DFT results

crystal & symmetry & case & theory & remark & result & experiment \\
\hline
La$_3$AgSnSe$_7$ (lanthanum silver tin selenide) & P6$_3$, hexagonal & T = 300 K & r2SCAN+rVV10 & - & lattice thermal conductivity 1.2 W m-1 K-1; k$_L$ (no isotope scattering) 1.2 W m-1 K-1; lattice thermal conductivity including grain-boundary scattering (100 nm grains) 0.88 W m-1 K-1; thermal diffusivity α (lattice only) 0.77 mm²/s; ρc_v 1.51 MJ/(m³ K); C$_v$-weighted anharmonic phonon linewidth as % of frequency 1.9 & - \\
Y$_2$NBr$_2$Cl & C2/m, monoclinic & T = 300 K & r2SCAN+rVV10 & - & lattice contribution to the thermal conductivity parallel to a 1.4 W m-1 K-1; lattice contribution to the b-axis thermal conductivity 6.9 W m-1 K-1; lattice thermal conductivity along [001] 2.2 W m-1 K-1 & - \\
CuMgCoO4 & Imma & at 600 K & r2SCAN+U & - & lattice contribution to the thermal conductivity parallel to a 18 W m-1 K-1; lattice contribution to the b-axis thermal conductivity 17 W m-1 K-1; lattice thermal conductivity along [001] 17 W m-1 K-1 & - \\
Mg$_2$ZnF$_6$ (magnesium zinc fluoride) & Pnnm, orthorhombic & T = 600 K & r2SCAN & - & lattice contribution to the thermal conductivity parallel to a 2.5 W m-1 K-1; lattice contribution to the b-axis thermal conductivity 4.2 W m-1 K-1; lattice thermal conductivity along [001] 3.8 W m-1 K-1 & - \\
Rb$_4$Mg$_3$H$_{10}$ (rubidium magnesium hydride) & Cmce, orthorhombic & T = 300 K & r2SCAN & - & lattice contribution to the thermal conductivity parallel to a 2.4 W m-1 K-1; lattice contribution to the b-axis thermal conductivity 1.5 W m-1 K-1; lattice thermal conductivity along [001] 1.3 W m-1 K-1 & - \\
V$_2$SiO$_4$ & Pnma, orthorhombic & T = 600 K & r2SCAN+U & - & lattice thermal conductivity 9.0 W m-1 K-1; k$_L$ (no isotope scattering) 9.0 W m-1 K-1; lattice thermal conductivity including grain-boundary scattering (100 nm grains) 6.2 W m-1 K-1; thermal diffusivity α (lattice only) 2.7 mm²/s; ρc_v 3.34 MJ/(m³ K); C$_v$-weighted anharmonic phonon linewidth as % of frequency 1.7 & - \\
Al$_2$Se$_3$ (aluminum selenide) & Cc, monoclinic & T = 600 K & r2SCAN+rVV10 & - & lattice thermal conductivity 3.3 W m-1 K-1; k$_L$ (no isotope scattering) 3.3 W m-1 K-1; lattice thermal conductivity including grain-boundary scattering (100 nm grains) 2.3 W m-1 K-1; thermal diffusivity α (lattice only) 2.0 mm²/s; ρc_v 1.63 MJ/(m³ K); C$_v$-weighted anharmonic phonon linewidth as % of frequency 1.9 & - \\
ScAlO$_3$ (scandium aluminum oxide) & R-3, rhombohedral & T = 300 K & r2SCAN & - & lattice contribution to the thermal conductivity parallel to a 15 W m-1 K-1; lattice contribution to the b-axis thermal conductivity 15 W m-1 K-1; lattice thermal conductivity along [001] 16 W m-1 K-1 & - \\
HfRuTe (hafnium ruthenium telluride) & F-43m, cubic & T = 600 K & r2SCAN & - & lattice thermal conductivity 8.4 W m-1 K-1; k$_L$ (no isotope scattering) 8.6 W m-1 K-1; lattice thermal conductivity including grain-boundary scattering (100 nm grains) 6.1 W m-1 K-1; thermal diffusivity α (lattice only) 4.2 mm²/s; ρc_v 2.00 MJ/(m³ K); C$_v$-weighted anharmonic phonon linewidth as % of frequency 1.0 & - \\
MoSeS & P-6m2, hexagonal & T = 600 K & r2SCAN+rVV10 & - & lattice thermal conductivity 23 W m-1 K-1; k$_L$ (no isotope scattering) 25 W m-1 K-1; lattice thermal conductivity including grain-boundary scattering (100 nm grains) 13 W m-1 K-1; thermal diffusivity α (lattice only) 11 mm²/s; ρc_v 2.07 MJ/(m³ K); C$_v$-weighted anharmonic phonon linewidth as % of frequency 0.57 & - \\
AcSI & R-3m, rhombohedral & T = 600 K & r2SCAN+rVV10 & - & lattice contribution to the thermal conductivity parallel to a 1.8 W m-1 K-1; lattice contribution to the b-axis thermal conductivity 1.8 W m-1 K-1; lattice thermal conductivity along [001] 0.37 W m-1 K-1 & - \\
ScPSe$_2$S$_2$ & P-1, triclinic & T = 600 K & r2SCAN+rVV10 & - & lattice contribution to the thermal conductivity parallel to a 1.7 W m-1 K-1; lattice contribution to the b-axis thermal conductivity 1.2 W m-1 K-1; lattice thermal conductivity along [001] 0.46 W m-1 K-1 & - \\
NbOI$_3$ & C2, monoclinic & T = 600 K & r2SCAN+rVV10 & - & lattice contribution to the b-axis thermal conductivity 3.8 W m-1 K-1 & - \\
Sr3InCrO6 & R-3c & at 300 K & r2SCAN+U & - & lattice contribution to the thermal conductivity parallel to a 4.6 W m-1 K-1; lattice contribution to the b-axis thermal conductivity 4.6 W m-1 K-1; lattice thermal conductivity along [001] 7.7 W m-1 K-1 & - \\
KPrO$_2$ (potassium praseodymium oxide) & R-3m, rhombohedral & T = 300 K & r2SCAN & - & lattice thermal conductivity 5.9 W m-1 K-1; k$_L$ (no isotope scattering) 6.0 W m-1 K-1; lattice thermal conductivity including grain-boundary scattering (100 nm grains) 4.3 W m-1 K-1; thermal diffusivity α (lattice only) 2.9 mm²/s; ρc_v 2.02 MJ/(m³ K); C$_v$-weighted anharmonic phonon linewidth as % of frequency 2.7 & - \\
PtZnTeO$_6$ & P-31c, trigonal & T = 600 K & r2SCAN & - & lattice thermal conductivity 4.6 W m-1 K-1; k$_L$ (no isotope scattering) 4.7 W m-1 K-1; lattice thermal conductivity including grain-boundary scattering (100 nm grains) 3.6 W m-1 K-1; thermal diffusivity α (lattice only) 1.4 mm²/s; ρc_v 3.35 MJ/(m³ K); C$_v$-weighted anharmonic phonon linewidth as % of frequency 2.9 & - \\
ReO$_3$F & P2/c, monoclinic & T = 300 K & r2SCAN+rVV10 & - & lattice contribution to the thermal conductivity parallel to a 3.3 W m-1 K-1; lattice contribution to the b-axis thermal conductivity 0.93 W m-1 K-1; lattice thermal conductivity along [001] 0.89 W m-1 K-1 & - \\
BaZnTiSe$_4$ (barium zinc titanium selenide) & P4/nbm, tetragonal & T = 600 K & r2SCAN+rVV10 & - & lattice contribution to the thermal conductivity parallel to a 0.77 W m-1 K-1; lattice contribution to the b-axis thermal conductivity 0.77 W m-1 K-1; lattice thermal conductivity along [001] 1.3 W m-1 K-1 & - \\
AgGaSe$_2$ (silver gallium selenide) & P-4m2, tetragonal & T = 300 K & r2SCAN+rVV10 & - & lattice thermal conductivity 1.2 W m-1 K-1; k$_L$ (no isotope scattering) 1.2 W m-1 K-1; lattice thermal conductivity including grain-boundary scattering (100 nm grains) 1.0 W m-1 K-1; thermal diffusivity α (lattice only) 0.73 mm²/s; ρc_v 1.62 MJ/(m³ K); C$_v$-weighted anharmonic phonon linewidth as % of frequency 6.7 & AgGaSe2 (I-42d): thermal conductivity 1.1 W/(m K) (295 K, earlier value) \\
Na$_3$CoO$_3$ (sodium cobalt oxide) & P-1, triclinic & T = 300 K & r2SCAN+U & - & lattice thermal conductivity 3.0 W m-1 K-1; k$_L$ (no isotope scattering) 3.0 W m-1 K-1; lattice thermal conductivity including grain-boundary scattering (100 nm grains) 2.4 W m-1 K-1; thermal diffusivity α (lattice only) 1.2 mm²/s; ρc_v 2.56 MJ/(m³ K); C$_v$-weighted anharmonic phonon linewidth as % of frequency 3.6 & - \\
La$_3$MoO$_6$ (lanthanum molybdenum oxide) & R-3, rhombohedral & T = 600 K & r2SCAN+U & - & lattice thermal conductivity 3.5 W m-1 K-1; k$_L$ (no isotope scattering) 3.5 W m-1 K-1; lattice thermal conductivity including grain-boundary scattering (100 nm grains) 2.5 W m-1 K-1; thermal diffusivity α (lattice only) 1.4 mm²/s; ρc_v 2.40 MJ/(m³ K); C$_v$-weighted anharmonic phonon linewidth as % of frequency 4.5 & - \\
Ba$_4$Cu$_3$ScO$_9$ (barium copper scandium oxide) & Pm-3n, cubic & T = 600 K & r2SCAN & metallic, and in good metals electrons carry most of the heat; the lattice part leaves out scattering by electrons, so may be too high & lattice thermal conductivity 2.3 W m-1 K-1; k$_L$ (no isotope scattering) 2.3 W m-1 K-1; lattice thermal conductivity including grain-boundary scattering (100 nm grains) 1.9 W m-1 K-1; thermal diffusivity α (lattice only) 0.84 mm²/s; ρc_v 2.69 MJ/(m³ K); C$_v$-weighted anharmonic phonon linewidth as % of frequency 5.8 & - \\
CrSnRuO$_6$ (chromium tin ruthenium oxide) & P4$_2$nm, tetragonal & T = 600 K & r2SCAN+U & - & lattice thermal conductivity 10 W m-1 K-1; k$_L$ (no isotope scattering) 10 W m-1 K-1; lattice thermal conductivity including grain-boundary scattering (100 nm grains) 6.6 W m-1 K-1; thermal diffusivity α (lattice only) 2.9 mm²/s; ρc_v 3.48 MJ/(m³ K); C$_v$-weighted anharmonic phonon linewidth as % of frequency 2.1 & - \\
CaGeO3 & C2/c & at 600 K & r2SCAN & - & lattice contribution to the thermal conductivity parallel to a 2.4 W m-1 K-1; lattice contribution to the b-axis thermal conductivity 2.1 W m-1 K-1; lattice thermal conductivity along [001] 3.4 W m-1 K-1 & - \\
BaTm$_2$ZnO$_5$ (barium thulium zinc oxide) & Pnma, orthorhombic & T = 300 K & r2SCAN & - & lattice thermal conductivity 4.6 W m-1 K-1; k$_L$ (no isotope scattering) 4.6 W m-1 K-1; lattice thermal conductivity including grain-boundary scattering (100 nm grains) 3.1 W m-1 K-1; thermal diffusivity α (lattice only) 1.7 mm²/s; ρc_v 2.61 MJ/(m³ K); C$_v$-weighted anharmonic phonon linewidth as % of frequency 2.8 & - \\
CoNi$_2$TeO$_6$ & R3, rhombohedral & T = 600 K & r2SCAN+U & - & lattice contribution to the thermal conductivity parallel to a 5.1 W m-1 K-1; lattice contribution to the b-axis thermal conductivity 5.1 W m-1 K-1; lattice thermal conductivity along [001] 4.9 W m-1 K-1 & - \\
Ba2GdInSe5 & Cmc21 & at 600 K & r2SCAN+rVV10 & - & lattice contribution to the thermal conductivity parallel to a 1.5 W m-1 K-1; lattice contribution to the b-axis thermal conductivity 0.55 W m-1 K-1; lattice thermal conductivity along [001] 0.69 W m-1 K-1 & - \\
BaLa2Se4 & Cmcm & at 600 K & r2SCAN+rVV10 & - & lattice contribution to the thermal conductivity parallel to a 0.82 W m-1 K-1; lattice contribution to the b-axis thermal conductivity 0.70 W m-1 K-1; lattice thermal conductivity along [001] 0.59 W m-1 K-1 & - \\
Zn$_2$MnAl$_3$S$_8$ (zinc manganese aluminum sulfide) & R-3m, rhombohedral & T = 600 K & r2SCAN & metallic, and in good metals electrons carry most of the heat; the lattice part leaves out scattering by electrons, so may be too high & lattice contribution to the thermal conductivity parallel to a 4.2 W m-1 K-1; lattice contribution to the b-axis thermal conductivity 4.2 W m-1 K-1; lattice thermal conductivity along [001] 4.2 W m-1 K-1 & - \\
ordered Sn$_{0.5}$Ge$_{0.5}$Te & Pm, monoclinic & T = 300 K & r2SCAN+rVV10 & - & lattice contribution to the thermal conductivity parallel to a 2.2 W m-1 K-1; lattice contribution to the b-axis thermal conductivity 2.9 W m-1 K-1; lattice thermal conductivity along [001] 2.2 W m-1 K-1 & - \\
KGdTe$_2$ (potassium gadolinium telluride) & R-3m, rhombohedral & T = 300 K & r2SCAN+rVV10 & - & lattice thermal conductivity 3.2 W m-1 K-1; k$_L$ (no isotope scattering) 3.3 W m-1 K-1; lattice thermal conductivity including grain-boundary scattering (100 nm grains) 2.5 W m-1 K-1; thermal diffusivity α (lattice only) 2.8 mm²/s; ρc_v 1.14 MJ/(m³ K); C$_v$-weighted anharmonic phonon linewidth as % of frequency 1.4 & - \\
MgZn2Se3 & Cc & at 300 K & r2SCAN & - & lattice thermal conductivity 11 W m-1 K-1; k$_L$ (no isotope scattering) 12 W m-1 K-1; lattice thermal conductivity including grain-boundary scattering (100 nm grains) 5.2 W m-1 K-1; thermal diffusivity α (lattice only) 7.0 mm²/s; ρc_v 1.63 MJ/(m³ K); C$_v$-weighted anharmonic phonon linewidth as % of frequency 0.85 & MgZn2Se3 (alloy, P63mc): thermal conductivity 2.287 W/(m K) (295 K, photopyroelectric calorimetry) \\